## Ba2Mg (I4/mmm)
PBEsol with the coupling to phonons results
electronic heat capacity coefficient γel: 13.04 mJ/(mol K²)

## HgGa2Se2 (P-3m1)
r2SCAN+rVV10 results
average volume per atom: 25.8 Å³ per atom

## Sr2Zn2I (R-3m)
r2SCAN+rVV10 results
net magnetic moment μ: 0.00 μB/atom

## LaCo2SiB (I4mm)
PBEsol with the coupling to phonons results
electronic heat capacity coefficient γel: 7.02 mJ/(mol K²)

## Li6Cu5CoO12 (C2/m)
r²SCAN results
ρ: 4.53 g/cm³
energy relative to competing phases: 41 meV/atom
crystal binding energy relative to isolated atoms: 4.12 eV/atom
DOS at EF: 0.30 per eV per atom

## CuBSe2 (I-42d), temperature: 300
Boltzmann equation in PET-MAD, on a structure that the potential relaxed and DFT didn't results
Tr(κL)/3 at 300 K (BTE, ML interatomic potential): 6.46 W/(m K)
lattice contribution to the thermal conductivity at 300 K, maximum over all directions (Boltzmann transport, machine-learnt potential): 6.94 W/(m K)
min. principal κL (300 K, BTE, MLIP): 6.22 W/(m K)
ratio of maximum to minimum directional lattice thermal conductivity at 300 K from the Boltzmann transport equation with a machine learning interatomic potential: 1.12
average isotopically pure lattice thermal conductivity at 300 K (BTE, machine-learning potential): 6.67 W/(m K)
average fractional linewidth Γ/ω at T = 300 K from the phonon BTE with an ML potential: 1.4 %

## LiBF4 (I-4)
r2SCAN+rVV10 results
average volume per atom: 13.2 Å³ per atom
observed: LiBF4 (P3121): volume = 12.67 Å³/atom (200 K, diffraction)

## Na2Ca3AuSb3 (Amm2)
HSE06 results
formation energy from the elements: -0.82 eV/atom